{"formula": "Cr3Li3O8V", "sg": "C2/m, no. 12", "xc": "PBE+U", "net moment [μB per atom]": 0.1}
{"formula": "ZrGe2SiO8", "sg": "C2", "xc": "DFT (PBE)", "volume [Å³ per atom]": 18}
{"formula": "MoS4V", "sg": "P-6m2, no. 187", "xc": "DFT-LDA", "density of states within about 0.2 eV of the Fermi level [states/eV per atom]": 0.511, "largest spin moment on one atom [μB]": 0.001}
{"formula": "potassium cadmium trichloride", "sg": "Pm-3m, no. 221", "xc": "vdW-DF-cx", "computed band gap [eV]": 1.9}
{"formula": "rhombohedral barium titanium oxide", "case": "-0.8% (0001) biaxial strain", "xc": "optB86b-vdW+U", "remark": "doubtful", "computed band gap [eV]": 2.2, "experimental value": "unstrained BaTiO3 (perovskite, P4mm): band gap = 3.22 eV"}
{"formula": "SnSO4", "case": "sheet", "xc": "HSE06@PBE", "ionization potential [eV]": 8.7}
{"formula": "C2K2MgO6", "sg": "R-3m, no. 166", "xc": "MACE-MPA-0 (machine-learned potential)", "energy of formation [eV per atom]": -2.1}
{"formula": "ordered W0.5Mo0.5O2", "sg": "P-6m2, no. 187", "xc": "vdW-DF2", "mean electron mass [electron masses]": 0.68}
{"formula": "Ru2TiW", "sg": "P4/mmm, no. 123", "xc": "AM05", "energy of formation [eV per atom]": -0.3}
{"formula": "ordered Sn0.25Si0.75O2", "sg": "Pmm2, no. 25", "case": "uniaxial strain ε = -2% along [001]", "xc": "PET-MAD-S 1.6 (machine-learned potential)", "energy relative to the unstrained cell [meV/atom]": 6.179, "uniaxial stress, positive in tension [GPa]": -11.27}
{"formula": "Al2PAs", "sg": "R3m", "xc": "MS2", "mean electron mass [electron masses]": 0.33}
{"formula": "L21 CuNi2Sn", "xc": "DFT (PBE)", "volume [Å³ per atom]": 14, "experimental value": "volume = 13.05 Å³/atom (diffraction)"}
{"formula": "Hf4La2LiNaO12", "sg": "P1, no. 1", "case": "same cell size and shape as NaLiLa2Ti4O12", "xc": "HSE06 hybrid DFT", "computed band gap [eV]": 5.2}
{"formula": "Co2Mn3O5", "sg": "R-3m, no. 166", "case": "-1.5% (11-20) biaxial strain", "xc": "DFT (PBE)", "density of states within about 0.2 eV of the Fermi level [states/eV per atom]": 0.848, "spin polarisation near the Fermi level [%]": -17.66, "largest spin moment on one atom [μB]": 4.179, "energy relative to the unstrained cell [meV/atom]": 0.140, "mean in-plane stress, positive in tension [GPa]": -0.950}
{"formula": "Ni2OS", "sg": "P-6m2", "case": "at 10 GPa", "xc": "DFT (PBEsol)", "volume [Å³ per atom]": 10}
{"formula": "AlLu2O6Sc", "sg": "I4/m, no. 87", "case": "at 16 gigapascals", "xc": "DFT (PBEsol)", "volume [Å³ per atom]": 10}
{"formula": "CsCl-type RhY", "xc": "revPBE", "density of states within about 0.2 eV of the Fermi level [states/eV per atom]": 0.556}
{"formula": "yttrium platinum antimonide", "sg": "F-43m, no. 216", "case": "+1% (001) biaxial strain", "xc": "DFT (PBE)", "computed band gap [eV]": 0.0, "experimental value": "unstrained YPtSb (F-43m): band gap = 0.16 eV (high-temperature resistivity)"}
{"formula": "CGeSi2", "sg": "P3m1, no. 156", "case": "at 6 gigapascals", "xc": "DFT (PBEsol)", "density of states within about 0.2 eV of the Fermi level [states/eV per atom]": 0.269, "mean Fermi velocity [10⁵ m/s]": 6.460}
{"formula": "S4Se3Sn4Te", "sg": "P3m1, no. 156", "case": "uniaxial strain ε = +1% along [11-20]", "xc": "PBE+D3(BJ)", "density of states within about 0.4 eV of the Fermi level [states/eV per atom]": 0.160, "energy relative to the unstrained cell [meV/atom]": 0.594, "uniaxial stress, positive in tension [GPa]": 0.819}
{"formula": "SiSnTe", "sg": "P4/nmm, no. 129", "case": "+2.4% (001) biaxial strain", "xc": "rVV10", "remark": "doubtful", "energy relative to the unstrained cell [meV/atom]": 8.374}
{"formula": "copper diphosphide", "sg": "P21/c, no. 14", "case": "+2.25% shear, axes [010] and [001]", "xc": "HSE06 hybrid DFT", "computed band gap [eV]": 1.5, "experimental value": "unstrained CuP2 (P21/c): band gap = 1.51 eV (optical absorption edge at room temperature)"}
{"formula": "cubic tricesium hexafluoroaluminate", "case": "uniaxial strain ε = +1% along [110]", "xc": "DFT (PBEsol)", "static permittivity": 12}
{"formula": "AlAs2B", "sg": "P-6m2, no. 187", "xc": "PBE+D3", "energy of formation [eV per atom]": 0.6}